Calculated properties

Sr5Si2Sb in I4/mcm; r2SCAN meta-GGA; cell volume per atom 33.4 Å³ per atom
Ge2La2NSc2 in I4/mmm; r2SCAN meta-GGA; cell volume per atom 22.1 Å³ per atom
Sr4PSe2 in Cmcm; r2SCAN+rVV10; cell volume per atom 32.3 Å³ per atom
CoO7P2 in P-1; r2SCAN+U; cell volume per atom 11.8 Å³ per atom
Pu2N2F7 in Cmmm; r2SCAN+rVV10; cell volume per atom 17.6 Å³ per atom
P4Rb6Re in P63mc; r2SCAN+rVV10; cell volume per atom 34.8 Å³ per atom
pyrochlore silver antimonate; revTPSS; cell volume per atom 13.8 Å³ per atom [experimental value: volume 13.44 Å³/atom (298 K, diffraction)]
HoNiSb in F-43m; revTPSS; cell volume per atom 20.3 Å³ per atom [experimental value: volume 20.46 Å³/atom (diffraction)]
F6FeKOPb in P21/m; r2SCAN+U; cell volume per atom 16.1 Å³ per atom
AuBa3Sr2 in Immm; r2SCAN meta-GGA; cell volume per atom 55.7 Å³ per atom
Ba3NiO4 in R-3; r2SCAN+U; cell volume per atom 18.5 Å³ per atom
F6FeO2 in P-1; r2SCAN+rVV10; cell volume per atom 11.8 Å³ per atom
half-Heusler hafnium nickel tin in F-43m; MS2; cell volume per atom 18.3 Å³ per atom [experimental value: volume 18.76 Å³/atom (diffraction)]
spinel FeCr2S4 in Fd-3m; r2SCAN meta-GGA; cell volume per atom 17.7 Å³ per atom [experimental value: volume 17.85 Å³/atom (diffraction)]
GexPd1−xS (x = 0.938) in Pnma, random solid solution; r2SCAN+rVV10 (remark: The cell didn't keep the structure that is given, since its layers have bonded to each other (one Pd-S contact between them has closed from 3.23 to 2.46 Å), so its values are those of a distorted form); cell volume per atom 20.7 Å³ per atom
NaLi3U2S6 in C2/m; r2SCAN meta-GGA; cell volume per atom 20.8 Å³ per atom